{"formula": "In₂Al₄As₅Bi", "sg": "P3m1, #156", "xc": "OFR2", "volume [Å³ per atom]": 25.8}
{"formula": "ferroelectric LiNbO3", "sg": "R3c", "xc": "PBEsol", "remark": "doubtful", "hole mass (harmonic mean over directions) [m_e]": 1.849}
{"formula": "Ir2As3N", "sg": "P21", "xc": "PBEsol", "theoretical smallest direct gap [eV]": 0.339}
{"formula": "AsS", "sg": "C2/c", "case": "at 1.5 GPa", "xc": "TASK", "theoretical smallest direct gap [eV]": 1.972}
{"formula": "CoIn3Sb3", "sg": "Fmm2", "xc": "PBEsol", "volume [Å³ per atom]": 22.9}
{"formula": "Rb₄IrS₄", "sg": "C2/m, #12", "xc": "HSE06", "remark": "not the ground state", "formation energy [eV per atom]": -0.81}
{"formula": "FeAlSn", "sg": "I4mm, #107", "xc": "RPA@PBEsol", "remark": "doubtful: it includes the strain energy of another functional's geometry", "formation energy [eV per atom]": 0.03}
{"formula": "Mn₃Pt₂PdNi₆", "sg": "Pmm2, #25", "xc": "r2SCAN", "remark": "doubtful: it includes the strain energy of another functional's geometry", "formation energy [eV per atom]": -0.31}
{"formula": "HfCr₂AlC₂", "sg": "P6₃/mmc, #194", "xc": "PET-OMat-S (machine-learned potential)", "bulk modulus [GPa]": 153}
{"formula": "Sr2SH2", "sg": "P-3m1", "case": "+4.5% shear strain between [1-100] and [0001]", "xc": "sX-LDA", "onset of strong absorption (10 per μm) [eV]": 3.711, "reflectance at 589 nm [%]": 12.22, "refractive index at 589 nm": 2.075, "extinction coefficient at 589 nm": 0.000, "refractive index at 193 nm": 2.230, "extinction coefficient at 193 nm": 1.171}
{"formula": "cinnabar (mercury sulfide)", "case": "pressure: 0.5 GPa", "xc": "optPBE-vdW", "hole mass (harmonic mean over directions) [m_e]": 1.342}
{"formula": "MnFeGe", "sg": "Pmmn, #59", "case": "pressure: 8 GPa", "xc": "PBEsol", "density of states within about 0.2 eV of the Fermi level [states/eV per atom]": 0.626, "spin polarisation near the Fermi level [%]": -30.35, "largest spin moment on one atom [μB]": 2.577}
{"formula": "ordered In₀.₇₅Ga₀.₂₅Se₀.₇₅S₀.₂₅", "sg": "Cm, #8", "case": "biaxial ε∥ = +2%, (100) plane", "xc": "MACE-MPA-0+D3(BJ) (machine-learned potential)", "volume [Å³ per atom]": 29.0}
{"formula": "Cu₃VS₃Te", "sg": "R3m, #160", "xc": "r2SCAN", "volume [Å³ per atom]": 21.0}
{"formula": "MnAg₅", "sg": "Cmmm, #65", "xc": "HSE06", "density of states within about 0.2 eV of the Fermi level [states/eV per atom]": 0.273, "spin polarisation near the Fermi level [%]": -13.48, "largest spin moment on one atom [μB]": 4.673}
{"formula": "ScAuSn₅", "sg": "P4/mmm, #123", "xc": "LDA", "remark": "doubtful", "density of states within about 0.2 eV of the Fermi level [states/eV per atom]": 0.511}
{"formula": "K2PtBr6", "sg": "P4/mnc", "xc": "PBEsol", "volume [Å³ per atom]": 29.6, "measured": "K2PtBr6 (Fm-3m): volume 30.80 Å³/atom (diffraction)"}
{"formula": "Sc₄ZrFe₅", "sg": "P4/mmm, #123", "case": "pressure: 6 GPa", "xc": "HSE06", "remark": "doubtful", "net magnetic moment [μB per atom]": 1.17}
{"formula": "Ti₃Sn", "sg": "Pm-3m, #221", "case": "biaxial ε∥ = -2.4%, (110) plane", "xc": "MS-B86bl", "density of states within about 0.2 eV of the Fermi level [states/eV per atom]": 1.295, "energy relative to the unstrained cell [meV/atom]": 16.97, "mean in-plane stress, positive in tension [GPa]": -5.946}
{"formula": "cubic cadmium selenide", "sg": "F-43m, #216", "case": "+1.5% axial strain in the [111] direction", "xc": "r2SCAN", "mean electron effective mass [electron masses]": 0.09, "measured": "CdSe (F-43m): electron mass 0.119 m_e (film, doped, 10.5 nm, 4.2 K, cyclotron resonance)"}
{"formula": "YbLa2O4I", "sg": "P4/mmm", "xc": "PBEsol", "bulk modulus [GPa]": 56}
{"formula": "HgZn₂SeTe₂", "sg": "P3m1, #156", "xc": "PET-OMat-S (machine-learned potential)", "elastic constant C44 [GPa]": 16.47, "Poisson's ratio (Hill average)": 0.310, "longitudinal speed of sound in a polycrystal [km/s]": 3.245, "transverse speed of sound in a polycrystal [km/s]": 1.703, "elastic Debye temperature [K]": 182.6}
{"formula": "C₄H₅N₃O₂", "sg": "P1, #1", "case": "+1.5% axial strain in the [100] direction", "xc": "DSH", "theoretical smallest direct gap [eV]": 5.103}
{"formula": "Fe₅Co₂Ni", "sg": "R3m, #160", "xc": "PBEsol", "volume [Å³ per atom]": 11.0}
{"formula": "TiMo₅Ge₂", "sg": "P-4m2, #115", "case": "pressure: 8 GPa", "xc": "r2SCAN", "change in volume [%]": -3.144}
{"formula": "TiRu₆Ge₆", "sg": "P6/mmm, #191", "xc": "PBEsol", "volume [Å³ per atom]": 15.0}
{"formula": "CoNi3Ge2", "sg": "P3m1", "xc": "r2SCAN", "density of states within about 0.4 eV of the Fermi level [states/eV per atom]": 0.659}
{"formula": "carbonyl sulfide", "sg": "R3m, #160", "case": "biaxial ε∥ = +1%, (10-10) plane", "xc": "rev-vdW-DF2", "mean in-plane stress, positive in tension [GPa]": 0.220}
{"formula": "NaLi₂MoF₆", "sg": "R-3, #148", "xc": "r2SCAN", "remark": "doubtful", "hole mass (harmonic mean over directions) [m_e]": 8.813}
{"formula": "VAu₃", "sg": "P6₃/mmc, #194", "xc": "PBEsol", "volume [Å³ per atom]": 16.4}
{"formula": "Ta2SnO6", "sg": "C2/c", "xc": "PBEsol", "remark": "doubtful", "mean electron effective mass [electron masses]": 1.52}
{"formula": "ordered Si₀.₅Sn₀.₅", "sg": "P3m1, #156", "case": "biaxial ε∥ = -2.25%, (0001) plane", "xc": "PBEsol", "remark": "doubtful: the gap is so narrow that the bands may be inverted", "mean electron effective mass [electron masses]": 0.29}